Simulation summary

[DFT (LDA)] ZrNi2Si2 [I4/mmm], +1% biaxial strain in the (100) plane: average DOS within approximately ±0.2 eV of the Fermi level = 0.594 states/eV per atom
[HSE06+D3(BJ)] monoclinic C₂H₁₂F₆N₆Ti [C2/m], at a pressure of 2 GPa: calculated minimum direct band gap = 4.274 eV
[DFT-r2SCAN] AlB2-type chromium diboride [P6/mmm]: lattice parameter along the a axis = 2.981 Å, lattice parameter c = 3.056 Å, crystal density = 5.198 g cm⁻³, average nearest-neighbor distance ⟨dNN⟩ = 1.915 Å [experiment: a = 2.971, c = 3.068 Å (powder, 300 K, X-ray diffraction), density 5.2 g/cm³ (ceramic, bulk density)]
[DFT-r2SCAN] CrPd2Zn6 [C2/m], on the lattice of CrPd2Au6: calculated energy band gap = 0.00 eV
[DD-RSH-CAM] orthorhombic AuBiCs₂ [Cmcm]: calculated minimum direct band gap = 1.414 eV
[SevenNet-l3i5 (machine-learned potential)] tetragonal BaLaMg₂Ni [P4/mmm]: mean atomic volume = 31.1 Å3/atom
[DFT-HSE06] hexagonal Al₃B₅N₈ [P6̄m2], at a pressure of 2 GPa (remark: doubtful: the cells may differ in a second way, such as a distortion that only some of them made, so their differences needn't come from the stated change): calculated minimum direct band gap = 0.909 eV
[DFT-HSE06] orthorhombic MgO₃V [Cmcm], (010) plane strained biaxially by -3%: strong-absorption onset (α = 10 μm⁻¹) = 4.334 eV, optical reflectance for 589 nm light = 8.148 %, refractive index at 589 nm = 1.799, imaginary refractive index (589 nm) = 0.000, refractive index at 193 nm = 2.138, imaginary refractive index (193 nm) = 0.002
[PBEsol+DMFT] RuCo2Ni2 [C2/m]: maximum long-time d-shell magnetic moment in the paramagnetic phase = 0.807 μ_B, largest instantaneous d-shell magnetic moment = 1.637 μ_B, m*/m_band = 2.065
[MS-PBEl] Ir2PtGa3 [P4/mmm] (remark: doubtful: the cell isn't fully relaxed): mean atomic volume = 14.1 Å3/atom
[DFT-PBEsol] hexagonal Ni₅Ti [P6₃/mmc]: average DOS within approximately ±0.4 eV of the Fermi level = 1.282 states/eV per atom, G_Hill = 78.24 GPa, VRH-averaged elastic modulus E = 209.2 GPa, energy relative to the Cmmm phase = 117.3 meV/atom, ν (Hill average) = 0.337, speed of sound (longitudinal, polycrystalline) = 6.178 km/s
[SCAN+rVV10] monoclinic F₁₂FeGe₂Mn₃ [C2], with the lattice vectors of Mn₃FeSn₂F₁₂: magnetic moment per atom = 1.06 μB per atom
[DFT-HSE06] rhombohedral CdGa₄Sb₄Se [R3m], (0001) plane strained biaxially by +0.8%: relative change in the (0001) interplanar spacing = -0.383 %
[DFT-PBEsol] wurtzite zinc sulfide [P6₃mc]: calculated energy band gap = 2.15 eV [experiment: band gap 3.91 eV (2H, 2 K, gap at Gamma)]
[r2SCAN+D3(BJ)] cinnabar-type mercury selenide [P3₂21], at a pressure of 0.5 GPa (remark: without LO-TO splitting): top zone-centre optical mode = 220 cm^-1 [experiment: HgSe (F-43m) at ambient pressure: highest zone-centre phonon 133 cm⁻¹ (90 K, Raman scattering)]
[rev-vdW-DF2] monoclinic P₄S₃Se₂ [C2/c]: mean atomic volume = 23.2 Å3/atom